Computed values

PBEsol+D3 run on MgZn2HgSTe3 [Amm2] finished: formation energy = -0.39 eV/atom
r2SCAN run on Cd2MgSe2Te [P3m1, No. 156] finished: formation energy = -0.90 eV/atom
AM05 run on orthorhombic Ba2SiO4 [Pnma] (remark: doubtful: it includes the strain energy of another functional's geometry) finished: formation energy = -3.08 eV/atom [experiment: formation enthalpy = -2297 kJ/mol (298 K, calorimetry)]
HSE06 run on ordered NiCoSi0.75Ge0.25 [Pm, No. 6] finished: formation energy = -0.21 eV/atom
SevenNet-0 (machine-learned potential) run on ordered Mg0.4Zn0.6O [Imm2, No. 44] finished: formation energy = -1.94 eV/atom
PBEsol run on PdNiSn2 [P-3m1] finished: formation energy = -0.42 eV/atom
r2SCAN+D3(BJ)-ATM run on ordered HfS0.25Se1.5Te0.25 [Cm, No. 8], two-dimensional structure, 1-layer-thick film finished: formation energy = -1.46 eV/atom
LDA run on CdZnHg2STe3 [Amm2] finished: formation energy = -0.26 eV/atom
r2SCAN+D3(BJ) run on KGeH3 [P21/m] (remark: doubtful: it includes the strain energy of another functional's geometry) finished: formation energy = -0.18 eV/atom
r2SCAN run on Cu3In2 intermetallic [P-3m1, No. 164] finished: formation energy = -0.01 eV/atom
SevenNet-0 (machine-learned potential) run on Ir2Cu3Al3 intermetallic [P3m1, No. 156] finished: formation energy = -0.38 eV/atom
SevenNet-0 (machine-learned potential) run on GaAgSeS [Pc, No. 7] finished: formation energy = -0.49 eV/atom
PBEsol run on Ac4Se2TeSH4 [C2/m, No. 12] finished: formation energy = -1.48 eV/atom
r2SCAN run on Ca4Ag2CN [Amm2] finished: formation energy = -0.27 eV/atom
r2SCAN run on copper zinc chloride Cu2ZnCl4 [I-42m, No. 121] finished: formation energy = -0.90 eV/atom
PBEsol run on K2HfH6 [P-62m] finished: formation energy = -0.39 eV/atom
LDA run on TaTiNb5V5 intermetallic [P2/m, No. 10] (remark: doubtful: it includes the strain energy of another functional's geometry) finished: formation energy = 0.10 eV/atom
PBEsol run on SrCoSi [P4/nmm] finished: formation energy = -0.52 eV/atom
optB88-vdW run on barium gold germanide Ba3Au2Ge4 [C2/m, No. 12] (remark: doubtful: it includes the strain energy of another functional's geometry) finished: formation energy = -0.68 eV/atom
BEEF-vdW run on Nb3Ge [Cmcm] (remark: doubtful: it includes the strain energy of another functional's geometry) finished: formation energy = -0.24 eV/atom
AM05 run on ordered WAl0.5In0.5O4 [C2/c, No. 15] (remark: doubtful: it includes the strain energy of another functional's geometry) finished: formation energy = -2.06 eV/atom
GAM run on Nb4Ru5Co [C2/m] (remark: doubtful: it includes the strain energy of another functional's geometry) finished: formation energy = -0.15 eV/atom
rVV10 run on FrICl2 [R-3m, No. 166] (remark: doubtful: it includes the strain energy of another functional's geometry) finished: formation energy = -1.37 eV/atom
PET-OMat-S (machine-learned potential) run on GaGe2Bi [I-42d, No. 122] finished: formation energy = 0.11 eV/atom
r2SCAN+D3(BJ) run on titanium tin sulfide TiSn2S6 [R-3, No. 148], two-dimensional structure, 1-layer-thick film finished: formation energy = -0.77 eV/atom
SCAN run on ordered Hf0.5Ti0.5Au4Zn3 [Cmmm, No. 65] (remark: doubtful: it includes the strain energy of another functional's geometry) finished: formation energy = -0.36 eV/atom
MACE-MPA-0 (machine-learned potential) run on manganese germanide Mn5Ge [Cmmm, No. 65] (remark: doubtful: it relaxed to a cell whose proportions differ from the given one's by over 8%) finished: formation energy = -0.09 eV/atom
r2SCAN run on ordered BaSn0.5Ge0.5O3 [P21, No. 4] finished: formation energy = -2.40 eV/atom
optB88-vdW run on RuCo2Cu2Al5 intermetallic [Amm2, No. 38] (remark: doubtful: it includes the strain energy of another functional's geometry) finished: formation energy = -0.47 eV/atom
r2SCAN run on erbium cobalt germanide ErCo2Ge2 [I4/mmm, No. 139] (remark: doubtful: it includes the strain energy of another functional's geometry) finished: formation energy = -0.54 eV/atom
PBEsol run on FeCoPtNi [R3m] finished: formation energy = 0.04 eV/atom
PBEsol run on SnLi2S2O [P1, No. 1] finished: formation energy = -1.20 eV/atom